Compound; Space group; System; Method; Remark; Result; expt.
K2AlGaS4; C2; -; r2SCAN; -; "⟨ε∞⟩ 3.435; direction-averaged n(0) 1.853"; -
YWO4; #65; -; r2SCAN; -; DOS near EF (about ±0.2 eV) 0.404 states/eV per atom; -
ordered Zn0.25Cd0.75O; #221; -; r2SCAN; doubtful: the cell and its end members may not have kept one structure; excess enthalpy over a mechanical mixture of Fm-3m ZnO and Fm-3m CdO 77.50 meV per atom; -
SnGeTe3; P-31m; -; LDA; -; bulk modulus B0 34 GPa; -
Sr2CoAuC; #123; -; r2SCAN; -; cell volume per atom 21.6 Å³ per atom; -
InGa3PSbAs2; #25; -; r²SCAN+D3(BJ); -; cell volume per atom 24.6 Å³ per atom; -
Ga2Al3N3As2; #44; -; PBEsol; -; cell volume per atom 14.7 Å³ per atom; -
CoPtAl2; #4; -; r2SCAN; -; cell volume per atom 13.5 Å³ per atom; -
GaIn4P2As3; #119; -; LDA; without LO-TO splitting; ω_max(Γ) 327 1/cm; -
SiC; #136; biaxially strained by -0.8% in the (001) plane; HSE06; -; computed band gap 3.03 eV; unstrained SiC (6H, P63mc): band gap = 3.02 eV
2H-CuAlO2; -; -; r2SCAN; -; cell volume per atom 9.9 Å³ per atom; volume = 9.99 Å³/atom (diffraction)
RbAgF2; R-3m; -; HSEsol; -; computed band gap 4.19 eV; -
Mo10AlSn; #12; -; HSE06; -; cell volume per atom 15.7 Å³ per atom; -
La3LuS4; Cmmm; -; PET-OMAD-S (machine-learned potential); without LO-TO splitting; ω_max(Γ) 279 1/cm; -
CaZn2Se3; #156; -; PBEsol; -; effective mass of electrons 0.13 m_e; -
Hf2CrN; #194; -; r2SCAN; not the ground state; computed band gap 0.00 eV; -